DFT results

Q: What does PBEsol give for orthorhombic ordered Zr0.5Hf0.5Cu (space group Pmma) (remark: doubtful: the k-mesh, or the interpolation on it, may be too coarse)?
A: The N(E_F) is 0.957 states/eV per atom.

Task: estimate the revTPSS result for monoclinic Pd2HgNiO4 (space group C2/m).
Answer: density of states N(E) averaged over approximately E_F ± 0.2 eV 0.380 states/eV per atom

Task: estimate the PET-OMAD-S (machine-learned potential) result for monoclinic ordered Sc2Se1.5Te1.5 (space group C2) (shear strain of +1.2% between the [010] and [001] directions).
Answer: strain energy per atom 0.211 meV/atom and shear stress σ_s 0.261 GPa

Q: What does LDA give for 15R-ZnS (space group R3m) (initial symmetry R3m, configuration 2) (remark: doubtful: it includes the strain energy of another functional's geometry)?
A: The energy relative to the R3m (form 1) phase is -0.29 meV/atom.

Task: estimate the PBEsol result for rhombohedral InGaAl2O6 (space group R3).
Answer: theoretical band gap 3.04 eV

Q: What does PBE give for Au2Bi5 (space group I4/mmm) (at 8 GPa)?
A: The volume is 24.8 Å³ per atom.

Task: estimate the vdW-DF result for MgCu2ZnO4 (space group Pm) (on the lattice of MgCd2ZnO4).
Answer: theoretical band gap 0.00 eV

Q: What does PBEsol give for monoclinic Bi2TaNbO8 (space group Pm)?
A: The lattice parameter along the a axis is 4.569 Å, the unit-cell parameter b is 3.207 Å, the c-axis length is 11.39 Å, the density is 8.156 g/cm^3, the mean NN distance is 2.040 Å and the conventional-cell β is 90.25 deg.

Q: What does PBE give for orthorhombic tridymite (SiO2) (space group C222_1)?
A: The lattice parameter along the a axis is 5.046 Å, the unit-cell parameter b is 8.925 Å, the c-axis length is 8.380 Å, the density is 2.115 g/cm^3, the mean NN distance is 1.620 Å and the min. NN distance for Si is 1.616 Å.
In experiments on it, a = 5.034, b = 8.755, c = 8.212 Å (diffraction, on the paper's own axes) and the density is 2.26 g/cm³ (α-tridymite, natural mineral).

Q: What does LAK give for tetragonal LiLaBi2O7 (space group I-4m2) (remark: doubtful)?
A: The density of states N(E) averaged over approximately E_F ± 0.4 eV is 0.068 states/eV per atom.

Q: What does HSE06@PBE give for rhombohedral Li7TaO6 (space group R3) (uniaxial strain ε = +1.5% along [1-100])?
A: The theoretical minimum direct band gap is 6.588 eV.

Q: What does PBEsol give for BaPb3Al2Bi2O12 (space group I4mm)?
A: The lowest ω_opt(Γ) (< 0 if imaginary) is -100.0 1/cm.

Task: estimate the PBEsol result for monoclinic Na2Cu4S3 (space group C2/m) ((010)-plane biaxial strain: -2.4%).
Answer: strain energy per atom 6.032 meV/atom and mean in-plane normal stress in the tension-positive convention -2.625 GPa

Q: What does revPBE give for MoCrSi2 (space group P21) (-1.6% biaxial strain in the (001) plane)?
A: The density of states N(E) averaged over approximately E_F ± 0.2 eV is 0.864 states/eV per atom and the spin polarization near E_F is 7.72 %.

Q: What does r2SCAN give for CoPt2NiAl4 (space group Pm)?
A: The Al-site bond distance averaged over the first neighbor shell is 2.549 Å.

Task: estimate the PET-OMat-S (machine-learned potential) result for trigonal YScAlN3 (space group P3m1).
Answer: lowest ω_opt(Γ) (< 0 if imaginary) 139.3 1/cm

Q: What does PBE+D3(BJ) give for CdI2-type HfSe2 (shear strain of +3.6% between the [11-20] and [0001] directions)?
A: The lowest ω_opt(Γ) (< 0 if imaginary) is 97.24 1/cm.

Q: What does optB88-vdW give for hexagonal TiMo2ReS8 (space group P-6m2) (shear strain of +3% between the [11-20] and [1-100] directions) (remark: doubtful)?
A: The density of states N(E) averaged over approximately E_F ± 0.4 eV is 0.292 states/eV per atom.

Q: What does PBE+U give for Ni2AlAsO6 (space group Cmcm)?
A: The volume is 13.0 Å³ per atom.

Task: estimate the r2SCAN result for monoclinic Zr3SiO8 (space group C2/m).
Answer: theoretical band gap 2.92 eV

Task: estimate the Stillinger-Weber (force field) result for Cd2STe (space group R3m).
Answer: volume 29.1 Å³ per atom

Task: estimate the PBEsol result for hexagonal CaPb9Co2 (space group P6/mmm).
Answer: density 10.21 g/cm^3, mean NN distance 2.940 Å, lattice parameter along the a axis 9.225 Å, c-axis length 4.465 Å and Pb-site bond distance averaged over the first neighbor shell 3.211 Å

Task: estimate the LDA result for tetragonal IrCo2NiSi8 (space group P4/mmm) (external pressure of 4 GPa).
Answer: volume 12.8 Å³ per atom

Task: estimate the MACE-MPA-0+D3(BJ) (machine-learned potential) result for monoclinic YLuTa2O8 (space group P2).
Answer: lowest ω_opt(Γ) (< 0 if imaginary) 94.75 1/cm